Calculated properties

1. AgCu5 (P4/mmm), under an applied pressure of 5 GPa: r2SCAN cell parameter a 2.644 Å, cell length c 10.36 Å, volumetric mass density 9.761 g/cm³, average nearest-neighbor distance 2.499 Å, shortest Cu–neighbor distance in the first coordination shell 2.469 Å, maximum first-shell bond length around copper 2.702 Å
2. Pt6SnPb5 (R32), -0.75% biaxial strain in the (0001) plane: r2SCAN cell parameter a 7.375 Å, cell length c 16.62 Å, volumetric mass density 14.80 g/cm³, average nearest-neighbor distance 2.766 Å, shortest Pb–neighbor distance in the first coordination shell 2.776 Å, maximum first-shell bond length around lead 2.896 Å
3. VRh (P2/m): r2SCAN cell parameter a 4.484 Å, lattice parameter b 2.754 Å, cell length c 6.538 Å, volumetric mass density 9.539 g/cm³, average nearest-neighbor distance 2.530 Å, lattice parameter β (conventional cell) 95.61 degrees
4. ScAl3N4 (R3m), -0.75% isotropic strain within the (0001) plane: r2SCAN cell parameter a 3.142 Å, cell length c 31.58 Å, volumetric mass density 3.356 g/cm³, average nearest-neighbor distance 1.910 Å, shortest Al–neighbor distance in the first coordination shell 1.886 Å, maximum first-shell bond length around aluminum 1.917 Å
5. Si2GeSn (P3m1), under an applied pressure of 0.5 GPa: r2SCAN cell parameter a 4.046 Å, cell length c 6.746 Å, volumetric mass density 4.298 g/cm³, average nearest-neighbor distance 2.449 Å, shortest Ge–neighbor distance in the first coordination shell 2.399 Å, maximum first-shell bond length around germanium 2.556 Å
6. ZrSnS2Te2 (P3m1), uniaxial strain ε = +1.5% along [11-20]: rVV10 cell parameter a 3.914 Å, cell length c 12.59 Å, volumetric mass density 5.210 g/cm³, average nearest-neighbor distance 2.737 Å, shortest Sn–neighbor distance in the first coordination shell 2.670 Å, maximum first-shell bond length around tin 2.975 Å
7. AuIrS2 (R-3m): HSE06 cell parameter a 3.591 Å, cell length c 20.67 Å, volumetric mass density 9.785 g/cm³, average nearest-neighbor distance 2.319 Å, shortest Au–neighbor distance in the first coordination shell 2.303 Å, maximum first-shell bond length around gold 2.303 Å
8. Hf6PtAl2 (P-62m), -1% isotropic strain within the (11-20) plane: r2SCAN cell parameter a 7.874 Å, cell length c 3.305 Å, volumetric mass density 12.24 g/cm³, average nearest-neighbor distance 2.817 Å, shortest Hf–neighbor distance in the first coordination shell 2.686 Å, maximum first-shell bond length around hafnium 3.305 Å; vs expt.: unstrained Hf6PtAl2 (P-62m): a = 7.905, c = 3.344 Å (polycrystal, X-ray powder diffraction)
9. HfZrTiS6 (R3): r²SCAN+D3(BJ) cell parameter a 6.190 Å, cell length c 17.41 Å, volumetric mass density 4.398 g/cm³, average nearest-neighbor distance 2.467 Å, mean S–neighbor distance (3 nearest neighbors) 2.509 Å
10. B3 BeTe, +0.5% isotropic strain within the (111) plane: r2SCAN cell parameter a 5.678 Å, volumetric mass density 4.957 g/cm³, average nearest-neighbor distance 2.452 Å, shortest Te–neighbor distance in the first coordination shell 2.452 Å, maximum first-shell bond length around tellurium 2.461 Å, strain along the (111) plane normal -0.192 %; vs expt.: unstrained BeTe (F-43m): density 5.09 g/cm³; unstrained BeTe (sphalerite, F-43m): a = 5.626 Å (298 K)
11. B19 MoIr (Pmma): PBEsol cell parameter a 4.409 Å, lattice parameter b 2.745 Å, cell length c 4.797 Å, volumetric mass density 16.48 g/cm³, average nearest-neighbor distance 2.701 Å, shortest Ir–neighbor distance in the first coordination shell 2.701 Å; vs expt.: a = 4.429, b = 2.752, c = 4.804 Å (diffraction, on the paper's own axes)
12. HfZrSnSe6 (P312): r²SCAN+D3(BJ) cell parameter a 6.576 Å, cell length c 6.254 Å, volumetric mass density 6.113 g/cm³, average nearest-neighbor distance 2.683 Å
13. KScHf2O6 (Imm2): HSE06 cell parameter a 5.850 Å, lattice parameter b 7.869 Å, cell length c 5.535 Å, volumetric mass density 6.999 g/cm³, average nearest-neighbor distance 2.088 Å
14. SrMgAgSn2 (I-4m2): r2SCAN cell parameter a 4.643 Å, cell length c 12.31 Å, volumetric mass density 5.723 g/cm³, average nearest-neighbor distance 2.988 Å
15. Mo2Fe (P-3m1), at 2.5 GPa: r2SCAN cell parameter a 4.320 Å, cell length c 5.302 Å, volumetric mass density 9.603 g/cm³, average nearest-neighbor distance 2.614 Å, average nearest-neighbor distance at the 8-coordinate Mo site 2.651 Å
16. RbCdYF6 (P312): r2SCAN cell parameter a 6.011 Å, volumetric mass density 3.704 g/cm³, average nearest-neighbor distance 2.262 Å